[GGA-PBE] orthorhombic LiLa4AuO8 (lithium lanthanum gold oxide) (Cmmm), +1.5% uniaxial strain along [001]: average electron effective mass = 1.25 m_e
[GFN1-xTB (tight binding)] Ti4AlN3 MAX phase, +2% biaxial strain in the (0001) plane, other dimensions held (remark: without LO-TO splitting): top zone-centre optical mode = 456 cm⁻¹ [observed: unstrained Ti4AlN3 (P63/mmc): highest zone-centre phonon 592 cm⁻¹ (300 K, Raman scattering)]
[GGA-PBE] B2 nickel monoaluminide, -0.75% biaxial strain in the (111) plane: density of electronic states g(E) within roughly 0.2 eV on either side of the Fermi level = 0.418 states/eV per atom, average electron speed at the Fermi level = 6.993 10⁵ m/s, energy difference ΔE with respect to the unstrained lattice = 1.644 meV atom⁻¹, mean in-plane stress σ_∥ (positive = tensile) = -2.814 GPa
[GGA-PBEsol] KAuS (Cmcm), -2.4% uniaxial strain along [001], other dimensions held (remark: without LO-TO splitting): top zone-centre optical mode = 334 cm⁻¹